DFT results

tetragonal GaLuSn₂ [P4/nmm] by HSE06 => formation energy per atom -0.35 eV atom⁻¹
monoclinic O₆Ru₂SbSc [C2/m] by PBEsol => formation energy per atom -1.23 eV atom⁻¹
monoclinic PdPt₂Se₅Te [Cm] by PBEsol => formation energy per atom -0.38 eV atom⁻¹
tetragonal C₄Ti₅ [I4/m] by RPA@r2SCAN (remark: doubtful: it includes the strain energy of another functional's geometry) => formation energy per atom -0.87 eV atom⁻¹
trigonal Al₂Fe₉Zn [P-3m1] by PBEsol => formation energy per atom -0.10 eV atom⁻¹
C2H4N2O2 [P21/c] by rVV10 => formation energy per atom -0.48 eV atom⁻¹ [lab value: formation enthalpy = -331 kJ/mol (from enthalpy of combustion)]
cubic AlMn₆Ni [Pm-3] by r2SCAN+rVV10 => formation energy per atom 0.05 eV atom⁻¹
NiPt4Ag3 [P3m1] by MS-B86bl (remark: doubtful: it includes the strain energy of another functional's geometry) => formation energy per atom 0.06 eV atom⁻¹